Computed values

1. fcc Ag, under uniaxial strain of +1.6% in the [111] direction: WC near-Fermi-level density of states (DOS, window half-width ≈ 0.2 eV) 0.271 states/eV per atom, ⟨v_F⟩ 13.99 10⁵ m/s, direction-averaged Drude plasma frequency 9.021 eV, in-plane Drude plasma frequency 9.041 eV, ħω_p,c 8.982 eV, (ρλ)_avg over directions 8.600 10⁻¹⁶ Ω m²; vs lab value: unstrained Ag (Fm-3m): plasma energy 9.2 eV (optical constants), plasma energy 9.01 eV
2. Cu2Si (space group Fm-3m, no. 225), constrained to the Cu2Ge lattice: WC near-Fermi-level density of states (DOS, window half-width ≈ 0.2 eV) 0.394 states/eV per atom, ⟨v_F⟩ 10.23 10⁵ m/s
3. ZrGa (space group P4/mmm), on the lattice of ZrAl: HSE06 hybrid DFT near-Fermi-level density of states (DOS, window half-width ≈ 0.2 eV) 0.493 states/eV per atom, ⟨v_F⟩ 6.971 10⁵ m/s
4. ZrMgSb (space group P4/nmm, no. 129): HSE06 hybrid DFT near-Fermi-level density of states (DOS, window half-width ≈ 0.2 eV) 0.244 states/eV per atom, shear modulus (VRH average) 44.25 GPa, isotropic Young's modulus in the Voigt–Reuss–Hill (VRH) scheme 111.2 GPa, C11 117.5 GPa, C12 56.72 GPa, C13 43.08 GPa
5. GaAuTiSc (space group P4mm, no. 99), constrained to the ScTiIrGa lattice: LAK near-Fermi-level density of states (DOS, window half-width ≈ 0.2 eV) 0.807 states/eV per atom, ⟨v_F⟩ 3.117 10⁵ m/s
6. W4C3 (space group Cmmm), on the lattice of V4C3: vdW-DF-cx near-Fermi-level density of states (DOS, window half-width ≈ 0.2 eV) 0.335 states/eV per atom
7. HfZr3Pd2 (space group P4mm), at 2 GPa: r2SCAN meta-GGA near-Fermi-level density of states (DOS, window half-width ≈ 0.2 eV) 0.642 states/eV per atom
8. Ga2RhMg3 (space group Immm, no. 71), under uniaxial strain of +1% in the [100] direction: HSE06 hybrid DFT (remark: doubtful: it relaxed to a cell whose proportions differ from the given one's by over 8%) near-Fermi-level density of states (DOS, window half-width ≈ 0.2 eV) 0.361 states/eV per atom, strain energy 0.514 meV/atom, uniaxial stress (+ tensile, − compressive) 0.620 GPa
9. RhZn7 (space group Fm-3m, no. 225): HSE06 hybrid DFT (remark: doubtful) near-Fermi-level density of states (DOS, window half-width ≈ 0.2 eV) 0.294 states/eV per atom
10. KSrMg4 (space group F-43m): DFT-LDA (remark: doubtful) near-Fermi-level density of states (DOS, window half-width ≈ 0.2 eV) 0.740 states/eV per atom
11. MoHf5 (space group Cmmm, no. 65): HSE06 hybrid DFT near-Fermi-level density of states (DOS, window half-width ≈ 0.2 eV) 0.742 states/eV per atom
12. Ni4Pt (space group I4/m, no. 87), under uniaxial strain of -4.5% in the [110] direction: PBEsol+SOC near-Fermi-level density of states (DOS, window half-width ≈ 0.2 eV) 1.563 states/eV per atom, maximum local spin moment 0.632 μB, max. abs. orbital moment on a single atom 0.103 μB
13. VB3 (space group R-3m, no. 166): vdW-DF near-Fermi-level density of states (DOS, window half-width ≈ 0.2 eV) 0.466 states/eV per atom
14. WTaTi2C4 (space group P2/m, no. 10): HSE06 hybrid DFT near-Fermi-level density of states (DOS, window half-width ≈ 0.2 eV) 0.258 states/eV per atom
15. D022 Pt3V, under uniaxial strain of -0.75% in the [110] direction: optB88-vdW near-Fermi-level density of states (DOS, window half-width ≈ 0.2 eV) 0.923 states/eV per atom, ⟨v_F⟩ 3.157 10⁵ m/s, near-E_F spin polarization 29.47 %, maximum local spin moment 0.660 μB; vs lab value: unstrained Pt3V (phase not stated): ordered moment 1 μB (for V, 1.7 K, atomically ordered)
16. Ir2SrO6 (space group P-31m, no. 162): BLYP near-Fermi-level density of states (DOS, window half-width ≈ 0.2 eV) 0.872 states/eV per atom, near-E_F spin polarization 2.29 %, maximum local spin moment 0.172 μB
17. Pd2Cu2InSn (space group I4mm), +1.6% biaxial strain in the (110) plane, other dimensions held: PBEsol+SOC near-Fermi-level density of states (DOS, window half-width ≈ 0.2 eV) 0.409 states/eV per atom
18. CoRuTiP2 (space group I-4m2, no. 119): AM05 near-Fermi-level density of states (DOS, window half-width ≈ 0.2 eV) 0.536 states/eV per atom
19. Ag3Pt5 (space group Cmmm, no. 65): PBEsol+SOC near-Fermi-level density of states (DOS, window half-width ≈ 0.2 eV) 0.919 states/eV per atom
20. Sn2ZnCa3 (space group P4/mmm, no. 123): optB86b-vdW near-Fermi-level density of states (DOS, window half-width ≈ 0.2 eV) 0.433 states/eV per atom
21. Ga5N4Sb (space group R3m): GGA-PBEsol (remark: doubtful) near-Fermi-level density of states (DOS, window half-width ≈ 0.2 eV) 0.136 states/eV per atom
22. Sn2Pd (space group Fm-3m, no. 225): r2SCAN+rVV10 near-Fermi-level density of states (DOS, window half-width ≈ 0.2 eV) 0.355 states/eV per atom, ⟨v_F⟩ 10.29 10⁵ m/s
23. D023 InPd3, (100) biaxial strain, ε = +2%: optB86b-vdW (remark: doubtful: the average over energy may be far from the value at the Fermi level itself, and can even change the other way) near-Fermi-level density of states (DOS, window half-width ≈ 0.2 eV) 0.461 states/eV per atom
24. SnGeSi (space group P-3m1, no. 164), (0001) biaxial strain, ε = +3%: WC+SOC near-Fermi-level density of states (DOS, window half-width ≈ 0.2 eV) 0.059 states/eV per atom
25. SrAu4Sb (space group F-43m): r2SCAN meta-GGA near-Fermi-level density of states (DOS, window half-width ≈ 0.2 eV) 0.354 states/eV per atom, shear modulus (VRH average) 19.56 GPa, isotropic Young's modulus in the Voigt–Reuss–Hill (VRH) scheme 54.95 GPa, C11 121.0 GPa, C12 83.36 GPa, C44 20.07 GPa
26. AlPtTi (space group P6_3/mmc, no. 194), under uniaxial strain of -1.2% in the [11-20] direction: GGA-PBEsol near-Fermi-level density of states (DOS, window half-width ≈ 0.2 eV) 0.675 states/eV per atom, strain energy 1.433 meV/atom, uniaxial stress (+ tensile, − compressive) -2.719 GPa
27. Ga6AuLa (space group P4/mmm, no. 123), under 15 GPa: TM near-Fermi-level density of states (DOS, window half-width ≈ 0.2 eV) 0.239 states/eV per atom
28. ZnPdPtZr (space group F-43m, no. 216): HSE03 near-Fermi-level density of states (DOS, window half-width ≈ 0.2 eV) 0.499 states/eV per atom, ⟨v_F⟩ 5.950 10⁵ m/s
29. SnSc2Sb (space group R-3m, no. 166), constrained to the Sc2SnAs lattice: HSE06 hybrid DFT near-Fermi-level density of states (DOS, window half-width ≈ 0.2 eV) 0.276 states/eV per atom, ⟨v_F⟩ 7.520 10⁵ m/s
30. Au (space group Fm-3m), +0.75% uniaxial strain along [111]: DFT-LDA near-Fermi-level density of states (DOS, window half-width ≈ 0.2 eV) 0.292 states/eV per atom, ⟨v_F⟩ 13.18 10⁵ m/s, direction-averaged Drude plasma frequency 8.804 eV, in-plane Drude plasma frequency 8.824 eV, ħω_p,c 8.764 eV, (ρλ)_avg over directions 8.510 10⁻¹⁶ Ω m²; vs lab value: unstrained Au (Fm-3m): plasma energy 8.7 eV, plasma energy 9.03 eV (Drude fit by eye to infrared optical constants), plasma energy 9.06 eV (Drude fit to measured dielectric function)
31. InCo2Y2 (space group Immm, no. 71): HSE06 hybrid DFT near-Fermi-level density of states (DOS, window half-width ≈ 0.2 eV) 0.334 states/eV per atom, near-E_F spin polarization -7.26 %, maximum local spin moment 1.915 μB
32. LaCoP (space group I41md), +1.6% biaxial strain in the (001) plane, other dimensions held: PBEsol+SOC near-Fermi-level density of states (DOS, window half-width ≈ 0.2 eV) 1.079 states/eV per atom